Simulation summary

C$_{15}$H$_{14}$BrN$_{3}$O$_{2}$S (P-1) by r²SCAN+rVV10 → formation energy per atom -0.09 eV/atom
MgMnZr$_{2}$ (P4/mmm) by r2SCAN → formation energy per atom -0.01 eV/atom
Al$_{2}$NbTi$_{5}$ (I4/mmm) by r2SCAN → formation energy per atom -0.23 eV/atom
Cl$_{6}$NaRbTa (P-31c) by r²SCAN+rVV10 → formation energy per atom -1.86 eV/atom
Y2MnIr3P4 (P-4m2) by r2SCAN → formation energy per atom -1.07 eV/atom
Br$_{8}$Ga$_{2}$Mg (C2/m) by r²SCAN+rVV10 → formation energy per atom -1.13 eV/atom
Hf2Ti4In2N (I4/mmm) by r2SCAN → formation energy per atom -0.59 eV/atom
Zr2(PO4)3 (R-3c) by r2SCAN → formation energy per atom -2.80 eV/atom
CeGeRh (Pnma) by r2SCAN → formation energy per atom -0.96 eV/atom
CNaNpO$_{5}$ (Pmn2$_{1}$) by r²SCAN+U → formation energy per atom -2.48 eV/atom [experiment: formation enthalpy -1886 kJ/mol (298.15 K, solution calorimetry in 1.00 M HCl)]
C16H24Cl4CuN2 (C2) by r²SCAN+rVV10 → formation energy per atom -0.24 eV/atom
Mn3Ga (Fm-3m) by r2SCAN → formation energy per atom -0.16 eV/atom
NiAl (C2/m) by r2SCAN → formation energy per atom -0.58 eV/atom [experiment: NiAl (Pm-3m): formation enthalpy -132.6 kJ/mol (solution calorimetry)]
CuF$_{6}$PbRb$_{2}$ (I4/m) by r²SCAN+U → formation energy per atom -2.53 eV/atom
Rb2CuAuF8 (Immm) by r2SCAN → formation energy per atom -2.04 eV/atom
HgO$_{7}$Rb$_{2}$V$_{2}$ (R-3m) by r2SCAN → formation energy per atom -2.13 eV/atom
CaCo$_{4}$Ge$_{4}$Sn$_{2}$ (I-42m) by r2SCAN → formation energy per atom -0.19 eV/atom
I$_{3}$Nb (C2/m) by r²SCAN+rVV10 → formation energy per atom -0.59 eV/atom
Cl$_{7}$Na$_{3}$Re (Cm) by r²SCAN+rVV10 → formation energy per atom -1.54 eV/atom
CaYbZn$_{4}$ (Imm2) by r2SCAN → formation energy per atom -0.35 eV/atom
Cl$_{12}$Cu$_{5}$Mo (C2/m) by r²SCAN+U+rVV10 → formation energy per atom -0.86 eV/atom
Mg3Ir3Ga2B (P-62m) by r2SCAN → formation energy per atom -0.46 eV/atom
C$_{6}$H$_{12}$N$_{2}$O$_{3}$ (P-1) by r²SCAN+rVV10 → formation energy per atom -0.45 eV/atom
NH$_{4}$CH$_{2}$O$_{2}$N (Ibam) by r²SCAN+rVV10 → formation energy per atom -0.73 eV/atom